Simulation summary

Compound & Symmetry & Method & Remark & Result & lab value \\
\hline
Ga15Sn8NbO32 & P1 & HSE06 & - & computed energy band gap 1.8 eV & - \\
MgHg2Te3 & Cc & HSE06 & - & magnetization M 0.0 μB/atom & - \\
SrSnGeO5 & P-1 & r2SCAN+rVV10 & - & magnetization M 0.0 μB/atom & - \\
Ag24OS7F8 & R3 & r²SCAN & - & formation energy from the elements -0.5 eV/atom & - \\
SnGeTe3 & P21/c & r²SCAN & - & mass per unit volume 5.43 g/cm³; decomposition energy (negative if stable) 37 meV atom⁻¹; cohesive energy Ec 2.91 eV/atom & - \\
(114) AgCu7P8N16 surface & I-4 & r²SCAN & may be polar & surface formation energy 1.6 J m-2 & - \\
(010) KAg2NbSe4 surface & Ama2 & r2SCAN+rVV10 & - & ionisation energy 5.2 eV & - \\
SrAu11Sn & C2/m & r²SCAN & - & formation energy from the elements -0.2 eV/atom & - \\
MnZr3(P2O7)4 & P1 & HSEsol & the magnetic order is undecided & maximum local magnetic moment 2.42 μB; magnetization 0.06 T; energy change from FM to the most stable non-FM ordering 0.0 meV per magnetic atom & - \\
wurtzite LiCl & - & HSE06 & - & mean atomic volume 21 Å³/atom & LiCl (Fm-3m): volume = 17.00 Å³/atom (diffraction) \\
YHf3N4 & Cmmm & r²SCAN & - & mass per unit volume 11.57 g/cm³; cohesive energy Ec 7.20 eV/atom; DOS at the Fermi level 0.26 per eV per atom & - \\
Na2PbI4 & Cmmm & r2SCAN+rVV10 & - & computed energy band gap 3.2 eV & - \\